Mn2RuGa3 in P4/mmm by DFT-PBEsol (remark: doubtful: it relaxed to a cell whose proportions differ from the given one's by over 8%) => net moment 0.00 μB/atom
Ca2AuCu4As3 in P-4m2, no. 115 by DFT-HSE06 => calculated band gap 0.00 eV
kiddcreekite (Cu6SnWS8) by DFT-r2SCAN => energy of formation -0.50 eV/atom
Ag2CdGeTe3S in Cm, Cm order with 50% unlike pairs by DFT-r2SCAN => energy of formation -0.25 eV/atom
Mn5SeTe4 in I-4m2, no. 119 by TM (remark: not the ground state) => largest spin moment on one atom 4.424 μB
NaCl-type MoN by CHGNet 0.3.0 (machine-learned potential) => volume 10.3 Å³/atom; vs measured: MoN (P63mc): volume 10.01 Å³/atom (diffraction)
BaCu2TiS4 in I222, no. 23, at 4.5 gigapascals by GW (G0W0@HSE06) => calculated band gap 1.49 eV
fluorite-type AmO2, +2.25% biaxial (001) strain at constant perpendicular cell length by DFT-r2SCAN (remark: without LO-TO splitting) => top optical phonon 434 cm-1
FeIrMnGa in F-43m, no. 216 by DFT-PBEsol => elastic constant C12 180.4 GPa, elastic constant C44 137.1 GPa, largest spin moment on one atom 2.858 μB, Poisson's ratio (Hill average) 0.340
CoPdNi2Si4 in Pm, no. 6, (001)-plane biaxial strain: +1.5% by rev-vdW-DF2 => density of states within about 0.2 eV of the Fermi level 0.271 states/eV per atom
ScInAl2N4 in Cmmm, no. 65 by AM05 (remark: doubtful: it includes the strain energy of another functional's geometry) => energy of formation -1.01 eV/atom
NiCo4Ge2 in R-3m, no. 166, (0001)-plane biaxial strain: -0.75% by DFT-PBEsol => lattice constant a 3.843 Å, lattice constant c 19.08 Å, density 8.977 g/cm³, mean distance to the nearest neighbour 2.336 Å, shortest distance from Co to its first shell of neighbours 2.322 Å, longest distance from Co to its first shell of neighbours 2.737 Å
KAuCl4 in P21/c, +1.6% uniaxial strain along [010] by DFT-PBEsol (remark: doubtful) => hole mass (harmonic mean over directions) 2.622 m_e
Hg2Mg3SSe4 in R3m, no. 160, uniaxial [0001] strain of +1.6% by DFT-HSE06 => lattice constant a 4.223 Å, lattice constant c 52.49 Å, density 5.052 g/cm³, mean distance to the nearest neighbour 2.574 Å, shortest distance from S to its first shell of neighbours 2.462 Å, longest distance from S to its first shell of neighbours 2.586 Å
HfSn2PtS8 in C2/m, no. 12 by DFT-HSE06 => calculated band gap 1.59 eV
BaCdH4F8 in F222, no. 22 by DFT-r2SCAN (remark: doubtful) => hole mass (harmonic mean over directions) 4.926 m_e